DFT results

SevenNet-l3i5 (machine-learned potential) predicts that ordered Sn₀.₂₅Si₀.₇₅O₂ in C2 has a lowest zone-center optical phonon frequency (negative if imaginary) of 59.62 cm⁻¹.

DFT-LDA gives PbSe in Cmcm a volume per atom of 26.6 Å^3/atom. In experiments on PbSe (Fm-3m), the volume is 28.67 Å³/atom (298 K, diffraction).

DFT (PBEsol) predicts that BeZn₃Se₄ in P3m1 (remark: without LO-TO splitting) has a maximum zone-center phonon frequency (no LO-TO splitting) of 512 cm⁻¹.

HSE06@PBE predicts that HfSiC₂ in R3m (biaxially strained by -1% in the (0001) plane) has a calculated minimum direct energy gap of 2.073 eV.

DFT (PBEsol) predicts that ordered Ge₀.₅Si₀.₅O₂ in Cmmm has a hole conductivity effective mass (directional harmonic mean) of 1.254 m_0.

PET-MAD-S 1.6 (machine-learned potential) predicts that Ge2SiC in Pmm2 (remark: doubtful: it relaxed to a cell whose proportions differ from the given one's by over 8%) has a volume per atom of 15.9 Å^3/atom.

DFT (PBE) predicts that ordered KTa₀.₅Nb₀.₅S₃ in R3m (at 4 GPa) has a calculated minimum direct energy gap of 0.237 eV.

DFT (PBE) gives Ag₂CuSn in P3m1 (at 2.5 GPa) a volume strain ε_V of -3.050 %.

DFT (PBE) predicts that RhCo₆Ni₅ in P3m1 has a volume per atom of 11.3 Å^3/atom.

DFT (PBEsol) predicts that CdZn2P2 in P-42m has a lattice parameter a of 5.751 Å, a lattice parameter c of 5.877 Å, a crystallographic density D_x of 5.213 g cm⁻³, a mean NN distance of 2.477 Å, a minimum first-shell distance around Cd of 2.607 Å and a longest Cd bond length in the first coordination shell of 2.938 Å.

DFT (PBEsol) predicts that Ti₃VC₄ in Pm3̄m has a crystallographic density D_x of 5.233 g cm⁻³, a mean NN distance of 2.127 Å, a lattice parameter a of 4.254 Å and a mean distance d_avg of the 6 nearest atoms from the Ti site of 2.127 Å.

GW (G₀W₀@PBE) predicts that GeTiO₄ in P4̄m2 has a calculated minimum direct energy gap of 3.163 eV.

DFT (PBE) predicts that ordered Hf₀.₅Ti₀.₅N in P4/nmm has a volume per atom of 10.8 Å^3/atom.

SevenNet-0 (machine-learned potential) predicts that CaOsO₂Se in P4/mmm (remark: without LO-TO splitting) has a maximum zone-center phonon frequency (no LO-TO splitting) of 587 cm⁻¹.

DFT (PBE) gives MnSb in P6₃/mmc a density of states within about 0.2 eV of the Fermi energy of 0.601 states/eV per atom, a spin polarization around the Fermi energy of -5.81 % and a largest atomic spin magnetic moment of 3.241 μ_B. In experiments on MnSb (P63/mmc), the ordered moment is 3.3 μB (NiAs type, powder, for Mn, 293 K, magnetic form factor extrapolated to zero scattering vector, neutron diffraction).

DFT (PBEsol) predicts that SrGaGeH in P3m1 (+1% biaxial strain in the (10-10) plane) has a volume per atom of 19.5 Å^3/atom.